First-principles data

* hafnium dioxide (#29), ε_[010] = -0.8%, uniaxial: DFT-PBEsol lattice constant a 5.221 Å, lattice constant b 4.958 Å, lattice constant c 5.032 Å, density 10.73 g/cm³, mean distance to the nearest neighbour 2.045 Å, shortest distance from O to its first shell of neighbours 2.015 Å [observed: unstrained HfO2 (tetragonal, P42/nmc): density = 10010 kg/m³]
* AgAu4 (#12), ε_[010] = +1.5%, uniaxial: DFT-PBEsol lattice constant a 9.518 Å, lattice constant b 2.930 Å, lattice constant c 7.018 Å, density 17.56 g/cm³, mean distance to the nearest neighbour 2.858 Å, shortest distance from Au to its first shell of neighbours 2.855 Å
* Ni6Pt5Mn (#123), biaxially strained by -1% in the (001) plane: DFT-r2SCAN lattice constant a 2.690 Å, lattice constant c 21.44 Å, density 14.80 g/cm³, mean distance to the nearest neighbour 2.598 Å, shortest distance from Pt to its first shell of neighbours 2.611 Å, longest distance from Pt to its first shell of neighbours 2.690 Å
* B1 sodium fluoride, at 8 GPa: DFT-r2SCAN lattice constant a 4.415 Å, density 3.242 g/cm³, mean distance to the nearest neighbour 2.207 Å, shortest distance from Na to its first shell of neighbours 2.207 Å, longest distance from Na to its first shell of neighbours 2.207 Å, change in volume -10.57 % [observed: NaF (Fm-3m) at ambient pressure: a = 4.62 Å (298 K); NaF (villiaumite, Fm-3m) at ambient pressure: density = 2.78 g/cm³]
* TaNbC2 (R-3m): DFT-PBE lattice constant a 3.168 Å, lattice constant c 15.54 Å, density 10.99 g/cm³, mean distance to the nearest neighbour 2.236 Å
* TiZrBa2O6 (#123): DFT-PBE lattice constant a 5.821 Å, lattice constant c 4.150 Å, density 6.020 g/cm³, mean distance to the nearest neighbour 2.204 Å, shortest distance from Ba to its first shell of neighbours 2.910 Å, longest distance from Ba to its first shell of neighbours 2.923 Å
* PbSnGe2 (#25): DFT-PBE lattice constant a 4.340 Å, lattice constant b 4.493 Å, lattice constant c 6.465 Å, density 6.205 g/cm³, mean distance to the nearest neighbour 2.658 Å, shortest distance from Sn to its first shell of neighbours 2.710 Å
* In3Au (#12), biaxially strained by -2.25% in the (001) plane: DFT-PBEsol lattice constant a 6.042 Å, lattice constant b 3.495 Å, lattice constant c 8.982 Å, density 9.756 g/cm³, mean distance to the nearest neighbour 2.885 Å, shortest distance from In to its first shell of neighbours 2.802 Å
* TaTiN2 (Cm), Imm2 order with 62% unlike pairs: DFT-PBE lattice constant a 5.854 Å, lattice constant b 11.20 Å, lattice constant c 2.929 Å, density 10.26 g/cm³, mean distance to the nearest neighbour 2.171 Å
* NbTaO5 (#26): DFT-r2SCAN lattice constant a 3.557 Å, lattice constant b 5.584 Å, lattice constant c 12.16 Å, density 4.867 g/cm³, mean distance to the nearest neighbour 1.855 Å
* BiTiLa2O6 (#146): DFT-PBE lattice constant a 5.971 Å, lattice constant c 16.00 Å, density 6.358 g/cm³, mean distance to the nearest neighbour 2.129 Å
* Pb2ZrGeN4 (Cm), at 20 GPa: DFT-PBEsol lattice constant a 9.186 Å, lattice constant b 5.558 Å, lattice constant c 5.268 Å, density 9.585 g/cm³, mean distance to the nearest neighbour 1.935 Å, shortest distance from Ge to its first shell of neighbours 1.790 Å